CoRh₂Ru₂ [Immm]
functional: optB88-vdW
remark: doubtful: it includes the strain energy of another functional's geometry
ΔE_f: 0.07 eV/atom

Al₂ZnCu₄Zr [P4/mmm]
functional: MACE-MPA-0 (machine-learned potential)
ΔE_f: -0.23 eV/atom

LaZnIn2 [P4/mmm]
functional: PET-OMat-S (machine-learned potential)
ΔE_f: -0.38 eV/atom

Ti6InBi [Pm-3]
functional: LDA
ΔE_f: -0.20 eV/atom

zinc blende CdS
functional: r2SCAN
ΔE_f: -0.83 eV/atom
expt.: formation enthalpy = -147.6 kJ/mol (powder, 298 K, oxide melt drop solution calorimetry)

ZrSn6 [Fm-3m]
functional: rSCAN
remark: doubtful: it includes the strain energy of another functional's geometry
ΔE_f: 0.03 eV/atom

Hg₂AgBS₄ [I4̄]
functional: HSE06
ΔE_f: -0.27 eV/atom

SnGe₃Se₂Te₂ [Cm]
functional: r2SCAN
ΔE_f: -0.15 eV/atom

AlMg₂ [P6₃/mmc]
functional: HSE06
remark: doubtful: it includes the strain energy of another functional's geometry
ΔE_f: 0.05 eV/atom

Ga₄P₂AsSb [P3m1]
functional: PET-OMat-S (machine-learned potential)
ΔE_f: -0.27 eV/atom

Sr2Mg2SiGe [Pmc21]
functional: optPBE-vdW
ΔE_f: -0.52 eV/atom

ZrHfS₄ [C2/c]
functional: SOGGA
remark: doubtful: it includes the strain energy of another functional's geometry
ΔE_f: -1.56 eV/atom